Calculated properties

When AgCl6CsGaK in P42/mmc is calculated with DFT (PBE) (remark: doubtful: the gap is so narrow that the bands may be inverted), the electron effective mass m* is 0.30 m_e.

We ran DFT (PBEsol) on HfO6Sr2Ti in P4/mmm ([100] axis strained uniaxially by +2%) and found that its electron effective mass m* is 0.61 m_e.

We ran r2SCAN+rVV10 on Ge2HfSnO6 in P4/mmm and found that its electron effective mass m* is 0.30 m_e.

We ran DFT-LDA on an ultrathin sheet of YI3 (yttrium iodide) (using the SbI3 cell parameters) and found that its electron effective mass m* is 0.71 m_e.

We ran DFT (PBEsol) on LaLuO3 in P3m1 (remark: doubtful) and found that its electron effective mass m* is 1.11 m_e.

We ran DFT (PBE) on HfS8Ti3 in P-4m2 (using the HfZr3S8 cell parameters) (remark: doubtful: the gap is so narrow that the bands may be inverted) and found that its electron effective mass m* is 0.13 m_e.

We ran DFT (PBE) on GeLi8O6 in P63cm and found that its electron effective mass m* is 0.62 m_e.

We ran DFT-LDA on Mo2Se3Te in P3m1 (+0.5% biaxial strain in the (0001) plane) and found that its electron effective mass m* is 0.54 m_e.

We ran DFT (PBEsol) on Cu2S3Sc2Se in C2 (under 0.5 GPa pressure) and found that its electron effective mass m* is 0.93 m_e.

When GeO8Si2Sn in Cmmm (+1.6% equibiaxial strain in (001)) is calculated with optB88-vdW, the electron effective mass m* is 0.28 m_e.

We ran GLLB-SC on Mg3S3SeZn in Pmm2 (-1% equibiaxial strain in (001)) and found that its electron effective mass m* is 0.27 m_e.

We ran r2SCAN meta-GGA on γ-copper(I) iodide and found that its electron effective mass m* is 0.18 m_e. As measured, CuI (F-43m) has an electron mass of 0.3 m_e (from emission band temperature shift, exciton-electron collision emission).

We ran r2SCAN meta-GGA on GaZnInO4 in R3m and found that its electron effective mass m* is 0.22 m_e. Experimentally, GaZnInO4 (R-3m) has an electron mass of 0.2 m_e (Seebeck coefficient against carrier density).

When cubic perovskite lead metastannate is calculated with WC, the electron effective mass m* is 0.24 m_e.

When NaBS2 in R3m is calculated with DFT (PBE), the electron effective mass m* is 0.20 m_e.

When Ge3N8Si3 in Cc (under 5 GPa pressure) is calculated with r2SCAN meta-GGA, the electron effective mass m* is 0.40 m_e.

When Pb5SSeTe3 in I4mm is calculated with DFT (PBE), the electron effective mass m* is 0.22 m_e.

We ran DFT (PBEsol) on Ga6AlP3As4 in R3m (-3% uniaxial strain along [11-20]) (remark: doubtful) and found that its electron effective mass m* is 0.25 m_e.

When Li8Te3O in Pm-3m is calculated with revPBE, the electron effective mass m* is 0.39 m_e.

We ran DFT (PBEsol) on HfTi3O8 in Cmmm (+2% uniaxial strain along [100]) (remark: doubtful) and found that its electron effective mass m* is 0.88 m_e.

When GeSi4 in R3m (+0.75% equibiaxial strain in (0001)) is calculated with DFT (PBE), the electron effective mass m* is 0.26 m_e.

When Al4As5Ga in Cm (using the GaAl4P5 cell parameters) is calculated with DFT (PBEsol) (remark: doubtful), the electron effective mass m* is 0.29 m_e.

We ran r2SCAN meta-GGA on Al2Ga3InN6 in Pm (uniaxial ε_[010] = +2%, ε⊥ = 0) and found that its electron effective mass m* is 0.19 m_e.

We ran revPBE+D3(BJ) on paraelectric cesium dihydrogen phosphate (+0.75% equibiaxial strain in (001)) and found that its electron effective mass m* is 0.48 m_e.